Computed values

According to r²SCAN+D3(BJ), C$_6$H$_8$N$_2$O$_2$ in P2$_1$/c (+2.4% isotropic strain within the (001) plane) has a volume per atom of 8.7 A^3/atom. In experiments on unstrained C6H8N2O2 (P21/c), the volume is 9.31 Å³/atom (293 K, diffraction).
At the PBEsol level, RbReF6 in Fm-3m shows a volume per atom of 25.5 A^3/atom.